cubic Sc2RuAl (space group Fm-3m)
functional: vdW-DF3-opt1
density of states N(E) averaged over approximately EF ± 0.2 eV: 0.549 states/eV per atom
mean magnitude of the group velocity on the Fermi surface: 4.714 10⁵ m/s

SnF3 (space group Fm-3m)
functional: DFT (LDA)
calculated minimum vertical band gap: 3.459 eV

cubic Nb3Sb (space group Pm-3n), +2.4% biaxial strain in the (110) plane, other dimensions held
functional: PET-MAD-S 1.6 (machine-learned potential)
elastic strain energy: 22.96 meV atom⁻¹
average in-plane stress (tensile positive): 7.930 GPa

monoclinic GeSn3O8 (space group C2/m)
functional: PET-OMAD-S (machine-learned potential)
remark: without LO-TO splitting
highest phonon wavenumber at q = 0 (without LO–TO splitting): 745 cm⁻¹

orthorhombic Tl3H2F (space group Immm), at 1.5 GPa
functional: CHGNet 0.3.0 (machine-learned potential)
atomic volume: 17.9 Å^3/atom

Mg2Cd3ZnO6 (space group C2)
functional: PBEsol+D3(BJ)+U
average electron effective mass: 0.28 m_0

monoclinic Be2ZnSe3 (space group Cc), +1.2% biaxial strain in the (001) plane
functional: DFT-r2SCAN
remark: without LO-TO splitting
highest phonon wavenumber at q = 0 (without LO–TO splitting): 517 cm⁻¹

Hf2TaIn (space group P4/mmm)
functional: optB86b-vdW
calculated bandgap energy: 0.00 eV

monoclinic YIn4GaN6 (space group C2/m)
functional: DFT-r2SCAN
ΔEf: -0.26 eV atom⁻¹

orthorhombic Mg2CdZnO4 (space group Pmmm)
functional: rVV10
density ρ: 5.484 g/cm³
⟨dNN⟩: 2.164 angstrom
cell parameter a: 3.116 angstrom
unit cell dimension b: 4.481 angstrom
c lattice constant: 6.297 angstrom
average distance from the Cd site to its 4 nearest neighbors: 2.281 angstrom

monoclinic CaTi2Se5 (space group C2)
functional: DFT-HSE06
atomic volume: 25.0 Å^3/atom

Sr2Sn (space group Fm-3m), at 4 GPa
functional: DFT-r2SCAN
atomic volume: 38.1 Å^3/atom
experiment: Sr2Sn (Pnma) at ambient pressure: volume 37.94 Å³/atom (diffraction)

Au2B (space group P63/mmc)
functional: SevenNet-0 (machine-learned potential)
remark: doubtful: it relaxed to a cell whose proportions differ from the given one's by over 8%
atomic volume: 15.4 Å^3/atom

tetragonal CoMn8 (space group I4/mmm)
functional: PET-OMat-S (machine-learned potential)
remark: not the ground state
lowest ω_opt(Γ) (< 0 if imaginary): 132.8 cm⁻¹

Cs2MoBr5 (space group P4/mmm)
functional: HISS
remark: not the ground state
atomic volume: 40.1 Å^3/atom

monoclinic Ga3AlAsN3 (space group Pm)
functional: TM
remark: doubtful: it includes the strain energy of another functional's geometry
ΔEf: -0.35 eV atom⁻¹

tetragonal ZnAlBTe4 (space group I-4)
functional: DFT-PBEsol
elastic stiffness constant C33: 58.58 GPa
elastic stiffness constant C44: 33.68 GPa
νH: 0.281
longitudinal wave velocity of the polycrystalline aggregate: 3.624 km/s
aggregate shear-wave velocity VS: 1.999 km/s
Debye temperature from elastic constants: 219.7 K

orthorhombic Cs2Rb2AuIBr2 (space group Cmmm)
functional: WC
remark: doubtful
hole conductivity effective mass (directional harmonic mean): 1.068 m_0

Cd2Mg3S2Te3 (space group R3m), +1% biaxial strain in the (0001) plane
functional: DFT-HSE06
calculated minimum vertical band gap: 1.531 eV
elastic strain energy: 1.431 meV atom⁻¹
average in-plane stress (tensile positive): 0.756 GPa

trigonal Li3H2F (space group P-3m1)
functional: DFT-PBEsol
incompressibility: 46 GPa

cubic TiNbMoCu (space group F-43m), +0.5% biaxial strain in the (001) plane
functional: WC
density of states N(E) averaged over approximately EF ± 0.2 eV: 1.006 states/eV per atom
mean magnitude of the group velocity on the Fermi surface: 3.348 10⁵ m/s

tetragonal MoCu2 (space group I4/mmm), on the lattice of NbCu2
functional: rev-vdW-DF2
density of states N(E) averaged over approximately EF ± 0.2 eV: 0.681 states/eV per atom
mean magnitude of the group velocity on the Fermi surface: 4.989 10⁵ m/s

tetragonal Fr2K2OBr2 (space group I4/mmm)
functional: DFT-r2SCAN
remark: without LO-TO splitting
highest phonon wavenumber at q = 0 (without LO–TO splitting): 246 cm⁻¹

tetragonal VTi3C2N2 (space group P4/mmm)
functional: DFT-PBEsol
atomic volume: 9.3 Å^3/atom